ZrCoSn (P-62m): calculated and measured properties

Lattice constant c. Calculations give 3.609 Å with r²SCAN. In the lab it is 3.571 Å (diffraction).

Lattice constant a. Calculations give 7.083 Å with r²SCAN. In the lab it is 7.133 Å (diffraction).

Volume. Calculations give 17.04 Å³/atom with GGA-PBEsol, 17.71 Å³/atom with GGA-PBE, 17.46 Å³/atom with r2SCAN+rVV10, 17.69 Å³/atom with PET-OMat-S (machine-learned potential) and 17.63 Å³/atom with r²SCAN. In the lab it is 17.48 Å³/atom (diffraction).